Q: What does PET-MAD-S 1.6+D3(BJ) (machine-learned potential) give for AuScCl4 (C2/m) (at 6 GPa)?
A: The volume is 20.7 Å³/atom.

Task: estimate the DFT (PBE) result for orthorhombic Ag1 Au1 Sb2 (Cmmm, #65) (at 1.5 GPa).
Answer: volume 23.2 Å³/atom

Q: What does PET-OMAD-S (machine-learned potential) give for orthorhombic WP2 ([100] axis strained uniaxially by -2.4%)?
A: The volume is 14.4 Å³/atom.
As measured, unstrained WP2 (Cmc21) has a volume of 14.64 Å³/atom (diffraction).

Q: What does DFT (PBE) give for L12 ScPt3 (Pm-3m)?
A: The volume is 16.1 Å³/atom.
Experiment gives it a volume of 15.45 Å³/atom (diffraction).

Q: What does DFT (PBE) give for spinel CdIn2Se4 (Fd-3m)?
A: The volume is 27.7 Å³/atom.

Task: estimate the PBE+D3 result for orthorhombic O4 Te3 (Pmmm, #47) (at 4 GPa).
Answer: volume 20.9 Å³/atom

Task: estimate the r2SCAN+rVV10 result for orthorhombic Al1 Cl1 O1 (Pmmn, #59) ([100] axis strained uniaxially by +2%).
Answer: volume 14.8 Å³/atom
In the lab, unstrained Al1 Cl1 O1 (Pmmn) shows a volume of 16.71 Å³/atom (diffraction).

Task: estimate the MEAM (force field) result for Fe2Co (Fmmm) (+0.75% biaxial strain in the (010) plane).
Answer: volume 11.6 Å³/atom

Q: What does DFT (PBEsol) give for PrRu3B2 (P6/mmm) (-3% biaxial strain in the (0001) plane)?
A: The volume is 12.3 Å³/atom.
Measurements on unstrained PrRu3B2 (P6/mmm) find a volume of 13.32 Å³/atom (diffraction).

Q: What does DFT (r2SCAN) give for trigonal Ge1 Mg3 Sb6 Si2 (P31m, #157)?
A: The volume is 31.2 Å³/atom.

Q: What does PET-MAD-S 1.6 (machine-learned potential) give for monoclinic Al3 As2 Sb1 (Cm, #8) (under biaxial strain of +2% in the (001) plane)?
A: The volume is 25.6 Å³/atom.

Task: estimate the EAM (force field) result for L12 MgAg3 (Pm-3m, #221).
Answer: volume 18.2 Å³/atom
As measured, it has a volume of 17.34 Å³/atom (diffraction).